Within GW (G0W0 from PBE), tetragonal ordered Hf0.5Zr0.5O2 in P-4m2, no. 115 is found to have a calculated electronic band gap of 5.88 eV.

tetragonal Ni3Pt4Pd in P4mm, no. 99 was studied in PET-OMat-S (machine-learned potential), where its B_0 equals 213 GPa.

cubic GaV6Ge in Pm-3, no. 200 (ε_biax = +2% in the (001) plane) was studied in DFT-PBEsol, where its atomic volume equals 13.5 A^3/atom.

Pb2SSe in Pmm2 was studied in DFT-PBE, where its atomic volume equals 28.8 A^3/atom.

Within PET-OMat-S (machine-learned potential), tetragonal Cu2Sc in I4/mmm, no. 139 (under 10 GPa) is found to have an atomic volume of 13.9 A^3/atom.

Within PET-OMAD-S (machine-learned potential), tetragonal InScY2N4 in P4mm, no. 99 is found to have an atomic volume of 13.2 A^3/atom.

Within DFT-r2SCAN, Ba2ZrTiO6 in P4/mmm is found to have a CBM effective mass of 0.67 m_e.

trigonal ordered Hf0.5Zr0.5S2 in P-3m1, no. 164 (uniaxial [1-100] strain of -3%) was studied in PBE+D3(BJ), where its average transverse strain equals 0.541 %.

Within PBE+D3(BJ), 1T-platinum diselenide (uniaxial [1-100] strain of -1.2%) is found to have an atomic volume of 19.7 A^3/atom. Experimentally, unstrained PtSe2 (P-3m1) has a volume of 20.18 Å³/atom (diffraction).

SnSiC2 in P-4m2 (-3% biaxial strain in the (110) plane) was studied in DFT-PBEsol, where its elastic strain energy equals 23.73 meV atom⁻¹ and its mean in-plane stress (negative in compression) equals -10.17 GPa.

Within DFT-PBEsol, orthorhombic Si3Ge2Sn in Imm2, no. 44 is found to have a maximum first-shell Si–neighbour separation r_max of 2.557 Å.

Within DFT-PBE, NaI in Fm-3m (at 3 GPa) is found to have an atomic volume of 30.3 A^3/atom. Measurements on NaI (Fm-3m) at ambient pressure find a volume of 33.90 Å³/atom (diffraction).

tetragonal WAl6Mn4O16 in I-4, no. 82 was studied in PBE+U, where its atomic volume equals 14.3 A^3/atom.

Within LAK, hexagonal TaHfN2 in P-6m2, no. 187 (under 2 GPa) is found to have an electronic density of states near the Fermi level (within about 0.2 eV) of 0.320 states/eV per atom and an average electron speed at the Fermi level of 5.010 10⁵ m/s.

rhombohedral In2NP in R3m, no. 160 was studied in DFT-PBEsol, where its atomic volume equals 20.1 A^3/atom.

PbZnSe2 in P3m1 was studied in GLLB-SC, where its hole eff. mass (directional harmonic avg.) equals 0.494 m_e.

Within DFT-PBEsol, HgMnTe2 in Cm is found to have a formation enthalpy of -0.04 eV atom⁻¹.

Within DFT-r2SCAN, a sheet of TaTe2 is found to have an electronic density of states near the Fermi level (within about 0.2 eV) of 0.883 states/eV per atom.

trigonal ordered In0.75Ga0.25Te in P3m1, no. 156 (same cell size and shape as In3GaSe4) was studied in PBE+D3(BJ), where its average nearest-neighbor distance equals 2.663 Å and its mean distance d_avg of the 3 nearest atoms from the Te site equals 2.725 Å.

Within DFT-PBEsol, hexagonal Ru3PrB2 in P6/mmm, no. 191 (ε_biax = -2% in the (0001) plane) is found to have a relative change in the (0001) interplanar spacing of 1.615 %.

monoclinic Zn2Cd4Se3Te3 in Cm, no. 8 (uniaxial [010] strain of -3.6%) was studied in DFT-PBE, where its lattice parameter a equals 16.54 Å, its b lattice parameter equals 4.255 Å, its c-axis lattice parameter equals 10.70 Å, its density ρ equals 5.488 g/cm^3, its average nearest-neighbor distance equals 2.618 Å and its minimum first-shell coordination distance d_min of Zn equals 2.474 Å.

A two-dimensional (2D) nanosheet of SnZrSe2Te2 (biaxial strain ε_∥ = -3%) was studied in DFT-PBE, where its calculated electronic band gap equals 0.00 eV.

Within DFT-PBE, hexagonal Li6CSe in P-6m2, no. 187 is found to have an electronic density of states near the Fermi level (within about 0.2 eV) of 0.103 states/eV per atom.

Within optB88-vdW, trigonal Ge3Br2I4 in P-3m1, no. 164 (remark: without LO-TO splitting) is found to have a highest phonon wavenumber at q = 0 (without LO–TO splitting) of 188 1/cm.

Within PET-OMat-S (machine-learned potential), 3C-silicon carbide in F-43m, no. 216 (ε_biax = -1% in the (111) plane) (remark: without LO-TO splitting) is found to have a highest phonon wavenumber at q = 0 (without LO–TO splitting) of 799 1/cm. Experimentally, unstrained SiC (3C (zinc blende), F-43m) has a highest zone-centre phonon of 797.5 cm⁻¹ (292 K, FTIR reflectance).

Within HSE06@PBE, K2TaNbO6 in R3m is found to have a calculated lowest direct bandgap of 3.756 eV.

orthorhombic ordered Sn1.5Ge2.5C in Imm2, no. 44 was studied in DFT-PBE, where its maximum first-shell Ge–neighbour separation r_max equals 2.633 Å.

Within LAK, In4AlGaN3P3 in P3m1 is found to have an electronic density of states near the Fermi level (within about 0.4 eV) of 0.055 states/eV per atom.

In in R-3m was studied in PBE+D3(BJ), where its atomic volume equals 26.3 A^3/atom. In experiments on In (I4/mmm), the volume is 26.02 Å³/atom (diffraction).

Within PET-OMat-S (machine-learned potential), orthorhombic ordered NiGe0.5Si0.5 in Pmm2, no. 25 is found to have a G_VRH of 47.69 GPa, an aggregate Young's modulus Y (VRH) of 129.5 GPa, a VRH Poisson's ratio of 0.357, a longitudinal acoustic velocity (polycrystalline average) of 5.426 km s⁻¹, a polycrystalline transverse sound velocity of 2.556 km s⁻¹ and a Debye temperature Θ_D from the average sound velocity of 370.0 K.

tetragonal ordered KI0.5Br0.5 in P4/mmm, no. 123 was studied in GW (G0W0 from PBE), where its calculated electronic band gap equals 6.32 eV.

orthorhombic ordered PbS0.25Se0.75 in Pmm2, no. 25 (initialized in orthorhombic Pmm2) was studied in PET-MAD-S 1.6 (machine-learned potential) (remark: doubtful: it includes the strain energy of another functional's geometry), where its formation enthalpy equals -0.68 eV atom⁻¹.